{"formula": "Cu2WS4", "case": "free-standing 2D crystal", "xc": "r²SCAN", "computed band gap [eV]": 1.7}
{"formula": "Sb2S3", "sg": "R-3m", "case": "+1.5% biaxial strain in the (0001) plane", "xc": "PBE+D3(BJ)", "volume [Å³/atom]": 24, "experimental value": "unstrained Sb2S3 (Pnma): volume 24.37 Å³/atom (diffraction)"}
{"formula": "Ag2InSn", "sg": "P-6m2", "xc": "GGA-PBEsol", "remark": "doubtful: it includes the strain energy of another functional's geometry", "formation energy [eV/atom]": 0.1}
{"formula": "Cu2O", "sg": "Pn-3m", "case": "-1.2% biaxial strain in the (111) plane", "xc": "GGA-PBEsol", "remark": "without LO-TO splitting", "highest zone-center phonon frequency [cm-1]": 669, "experimental value": "unstrained Cu2O (Pn-3m): highest zone-centre phonon 79 meV (Γ4- (Γ15-) mode)"}